Experiment gives CaTaO2N (orthorhombic perovskite, Pnma) a band gap of 2.4 eV (powder, diffuse reflectance). CAM-B3LYP predicts that CaTaO2N [Pmc21, orthorhombic] (with r2SCAN cell and atomic positions) has a computed minimum direct band gap of 5.56 eV.
Experimentally, CdS (P63mc) has a band gap of 2.5 eV (wurtzite, bulk). G₀W₀@r²SCAN predicts that greenockite (CdS) (at the r2SCAN+rVV10 geometry) has a computed minimum direct band gap of 2.56 eV.
HSE06 gives α-Li3BO3 a computed minimum direct band gap of 7.24 eV.
HSE06 with spin-orbit coupling gives monoclinic InTaO4 (with r2SCAN cell and atomic positions) a computed minimum direct band gap of 5.50 eV.
Experimentally, Cs4PbBr6 (R-3c) has an optical gap of 3.94 eV (single crystal, 295 K, optical absorption). DD-RSH-CAM with spin-orbit coupling gives rhombohedral Cs4PbBr6 (at the r2SCAN+rVV10 geometry) a computed minimum direct band gap of 5.45 eV.
As measured, LaRhO3 (Pnma) has a band gap of 1.35 eV. mBJ gives LaRhO3 [Pnma] (on the r2SCAN structure) a computed minimum direct band gap of 1.50 eV.
HSE06 with spin-orbit coupling predicts that Ag2MoI4O14 [C2/c, monoclinic] (with r2SCAN cell and atomic positions) has a computed minimum direct band gap of 3.26 eV.
Experimentally, PbCrO4 (P21/c) has a band gap of 2.3 eV (monazite, monoclinic P21/n, optical absorption). LC-ωPBE predicts that PbCrO4 [P21/c] (on the r2SCAN structure) has a computed minimum direct band gap of 7.79 eV.
Experimentally, Tl3AsSe3 (R3m) has a band gap of 1.3 eV. G₀W₀@r²SCAN, plus r²SCAN's shift by spin-orbit coupling gives Tl3AsSe3 [R3m, rhombohedral] (at the r2SCAN+rVV10 geometry) a computed minimum direct band gap of 1.25 eV.
When CsCuZrS3 (Cmcm) is measured, the band gap is 1.42 eV (diffuse reflectance). mBJ predicts that CsCuZrS3 [Cmcm, orthorhombic] (with r2SCAN cell and atomic positions) has a computed minimum direct band gap of 0.91 eV.
G₀W₀@r²SCAN predicts that Na2ZnGe2Se6 [I4/mcm, tetragonal] (at the r2SCAN+rVV10 geometry) has a computed minimum direct band gap of 2.94 eV.
Measurements on LiF (Fm-3m) find a band gap of 13.6 eV (direct, at zone centre). optB88-vdW predicts that rock-salt LiF has a computed minimum direct band gap of 9.23 eV.
In the lab, BiNbO4 (P-1) shows a band gap of 3.36 eV (powder, diffuse reflectance). HSE06 predicts that orthorhombic BiNbO4 has a computed minimum direct band gap of 4.53 eV.
Experimentally, GeI2 (P-3m1) has a band gap of 2.59 eV (optical measurement). HSE06+D3 gives 1T-GeI2 a computed minimum direct band gap of 2.49 eV.
In experiments on GaN (F-43m), the band gap is 3.23 eV (zincblende, direct, modulated photoreflectance). PBE gives zinc-blende GaN a computed minimum direct band gap of 1.54 eV.
HSE06 predicts that orthorhombic GeS2 [Fdd2, orthorhombic] (remark: it relaxed far from the starting structure) has a computed minimum direct band gap of 3.63 eV.
When Sr3Cu2Sc2O5S2 (I4/mmm) is measured, the band gap is 3.11 eV (powder, diffuse reflectance). HSE06+D3 gives Sr3Cu2Sc2O5S2 [I4/mmm, tetragonal] a computed minimum direct band gap of 3.40 eV.
In experiments on SnTe (Fm-3m), the band gap is 0.2 eV. HSE06 gives rock-salt SnTe [Fm-3m, cubic] (at the r2SCAN+rVV10 geometry) a computed minimum direct band gap of 0.17 eV.
CAM-B3LYP gives LiZnP [F-43m] (on the r2SCAN structure) a computed minimum direct band gap of 5.10 eV.
PBE gives orthorhombic PdSe2 a computed minimum direct band gap of 0.98 eV.
Experimentally, LaOBr (P4/nmm) has an optical gap of 5.35 eV (powder, diffuse reflectance edge). PBEsol predicts that LaOBr [P4/nmm, tetragonal] has a computed minimum direct band gap of 3.56 eV.
rVV10 predicts that Ba6Al4(B6O13)(B6O14)(BO3)2 [P-1, triclinic] has a computed minimum direct band gap of 4.23 eV.
TASK gives Cd12Ge17B8O58 [P-4, tetragonal] (with r2SCAN cell and atomic positions) a computed minimum direct band gap of 3.93 eV.
B3LYP gives rock-salt CoO [Fm-3m] a computed minimum direct band gap of 4.09 eV.
r²SCAN+D3 predicts that foordite (SnNb2O6) has a computed minimum direct band gap of 2.00 eV.
PBE0 gives Cu2O(SO4) [C2/m] a computed minimum direct band gap of 4.28 eV.
G₀W₀@PBE predicts that Li2SO4·H2O [P21, monoclinic] (with r2SCAN cell and atomic positions) has a computed minimum direct band gap of 9.48 eV.
When Er2S3 (P21/m) is measured, the band gap is 2.58 eV (monoclinic, single crystal). G₀W₀@r²SCAN gives δ-Er2S3 [P21/m] (on the r2SCAN structure) (remark: 4f levels left out) a computed minimum direct band gap of 2.91 eV.
Experimentally, Zn3P2 (P42/nmc) has a band gap of 1.5 eV (tetragonal, direct). optB86b-vdW gives α-Zn3P2 [P42/nmc, tetragonal] a computed minimum direct band gap of 0.29 eV.
HLE17 predicts that AgPd(IO3)3 [P-1, triclinic] (with r2SCAN cell and atomic positions) has a computed minimum direct band gap of 1.72 eV.
As measured, AlVTe2O8 (P21/c) has a band gap of 2.9 eV (UV-vis diffuse reflectance). r²SCAN+rVV10 predicts that AlVTe2O8 [P21/c] has a computed minimum direct band gap of 2.95 eV.
rVV10 gives tetragonal TlInTe2 [I4/mcm] a computed minimum direct band gap of 0.60 eV.